First-principles data

HISS run on hexagonal intermetallic CuYIn (P6_3/mmc, hexagonal) finished: Debye temperature from elastic constants = 305.8 K
HSE12s run on hexagonal cesium silver telluride (Cs3AgTe) (P6_3/m, hexagonal) finished: calculated energy band gap = 0.0 eV
HSE06 run on trigonal hafnium tin oxide (HfSn2O6) (P-31m, trigonal) finished: mean atomic volume = 12 Å^3/atom
r²SCAN run on hexagonal Al5C3N (P6_3mc, hexagonal), -2% biaxial strain in the (0001) plane finished: static relative permittivity = 13
PBEsol run on TiAg (Pmma), +2.4% biaxial strain in the (010) plane finished: mean atomic volume = 17 Å^3/atom; vs experimental value: unstrained TiAg (P4/mmm): volume 17.17 Å³/atom (diffraction)
SevenNet-0 (machine-learned potential) run on monoclinic Bi2AlO4F (C2/m, monoclinic) (remark: without LO-TO splitting) finished: highest phonon wavenumber at q = 0 (without LO–TO splitting) = 646 1/cm
LDA run on Al2S2ClBr (Cm), -1.2% biaxial strain in the (010) plane finished: calculated energy band gap = 3.1 eV
mBEEF run on tetragonal GeSi4C5 (I-4m2, tetragonal), on the lattice of SnSi4C5 finished: calculated energy band gap = 1.8 eV
PET-OMAD-S (machine-learned potential) run on orthorhombic MgGePN (I2_12_12_1, orthorhombic) finished: isotropic aggregate V_S = 3.247 km/s, Debye temperature from elastic constants = 428.6 K
r²SCAN run on monoclinic Sc3Se2Te2 (C2/m, monoclinic) finished: density = 4.987 g cm⁻³, average nearest-neighbor distance ⟨d_NN⟩ = 2.745 Å, lattice parameter along the a axis = 13.66 Å, unit cell dimension b = 4.038 Å, cell length c = 6.849 Å, lattice parameter β (conventional cell) = 105.1 °
PET-OMat-S (machine-learned potential) run on rhombohedral NaSbTe2 (R3m, rhombohedral) finished: formation enthalpy = -0.4 eV per atom
PBEsol run on cubic intermetallic TiFeCoGa (F-43m, cubic) finished: lowest q = 0 optical phonon frequency ν_opt (minus sign if imaginary) = 245.9 1/cm
r²SCAN run on Sc4PSe3 (Pm-3m), +2% biaxial strain in the (111) plane (remark: without LO-TO splitting) finished: highest phonon wavenumber at q = 0 (without LO–TO splitting) = 274 1/cm
PBEsol run on tetragonal intermetallic MgPd2Zn (P4/mmm, tetragonal) (remark: without LO-TO splitting) finished: highest phonon wavenumber at q = 0 (without LO–TO splitting) = 280 1/cm
r²SCAN run on In6BiPt3 (Cm) finished: formation enthalpy = -0.4 eV per atom
r2SCAN+D3(BJ) run on VMo2TaS8 (Pmm2), +1.5% shear strain between [010] and [100] finished: lowest q = 0 optical phonon frequency ν_opt (minus sign if imaginary) = 27.16 1/cm